{"formula": "YGa5N6", "sg": "P3m1", "xc": "PET-MAD-S 1.6 (machine-learned potential)", "volume [Å^3/atom]": 12}
{"formula": "MoRu3", "sg": "P3m1", "case": "+3% [0001] uniaxial strain", "xc": "r2SCAN", "volume [Å^3/atom]": 14}
{"formula": "HfCo2Si2", "sg": "I4/mmm", "xc": "TPSS", "volume [Å^3/atom]": 13}
{"formula": "Cd5ZnS3Se3", "sg": "P3m1", "case": "+1% (0001) biaxial strain", "xc": "Stillinger-Weber (force field)", "volume [Å^3/atom]": 26}
{"formula": "YScAlN3", "sg": "P3m1", "xc": "PBE", "volume [Å^3/atom]": 12}
{"formula": "Pb3C2Ge", "sg": "P3m1", "xc": "PET-OMat-S (machine-learned potential)", "volume [Å^3/atom]": 23}
{"formula": "Ba2SnPbO6", "sg": "P4/mmm", "case": "at 4 GPa", "xc": "PBEsol", "volume [Å^3/atom]": 14}
{"formula": "ordered W0.5Mo0.5Se2", "sg": "P-6m2", "case": "+2% (0001) biaxial strain", "xc": "GFN1-xTB (tight binding)", "volume [Å^3/atom]": 20}
{"formula": "zeta′-Au5Sn", "case": "+2% [11-20] uniaxial strain", "measured": "unstrained Au5Sn (R32): volume = 17.88 Å³/atom (diffraction)", "xc": "PBE", "volume [Å^3/atom]": 19}
{"formula": "ordered In0.5Ga0.5As0.5Sb0.5", "sg": "Pmm2", "xc": "PBEsol", "volume [Å^3/atom]": 28}
{"formula": "ordered Sc0.5Al0.5N", "sg": "C2/m", "case": "+0.8% (010) biaxial strain", "xc": "CHGNet 0.3.0 (machine-learned potential)", "volume [Å^3/atom]": 10}
{"formula": "hexagonal divanadium nitride", "case": "-0.5% [11-20] uniaxial strain", "xc": "PET-OMAD-S (machine-learned potential)", "volume [Å^3/atom]": 10}
{"formula": "ordered Mo0.5W0.5S1.5Se0.5", "sg": "Pm", "xc": "rVV10", "volume [Å^3/atom]": 19}
{"formula": "CrNiO2", "sg": "P3m1", "xc": "SevenNet-0 (machine-learned potential)", "volume [Å^3/atom]": 10}
{"formula": "CaF2-type nickel disilicide", "case": "-1.5% (111) biaxial strain", "measured": "unstrained NiSi2 (Fm-3m): volume = 13.17 Å³/atom (diffraction)", "xc": "r2SCAN", "volume [Å^3/atom]": 13}
{"formula": "Na4Eu2SiAs4", "sg": "Cc", "xc": "PBE+U", "volume [Å^3/atom]": 27}
{"formula": "B1 titanium(IV) carbide", "measured": "volume = 10.13 Å³/atom (diffraction)", "xc": "rev-vdW-DF2", "volume [Å^3/atom]": 10}
{"formula": "Sr2SnTiO6", "sg": "Fm-3m", "xc": "SevenNet-l3i5 (machine-learned potential)", "volume [Å^3/atom]": 13}
{"formula": "Li3Zn", "sg": "Fm-3m", "xc": "PBE", "volume [Å^3/atom]": 17}
{"formula": "ZrMoS4", "sg": "P-6m2", "xc": "rev-vdW-DF2", "volume [Å^3/atom]": 20}
{"formula": "indium gallium zinc oxide", "sg": "R3m", "case": "-3% [0001] uniaxial strain", "xc": "LDA", "volume [Å^3/atom]": 11}
{"formula": "RbCsGeF6", "sg": "P3m1", "xc": "vdW-DF", "volume [Å^3/atom]": 18}
{"formula": "ScYTi2O6", "sg": "R32", "case": "at 4.5 gigapascals", "xc": "MACE-MPA-0 (machine-learned potential)", "volume [Å^3/atom]": 11}
{"formula": "cubic CaMoO3", "case": "at 6 gigapascals", "measured": "CaMoO3 (Pnma) at ambient pressure: volume = 11.84 Å³/atom (diffraction)", "xc": "r2SCAN", "volume [Å^3/atom]": 12}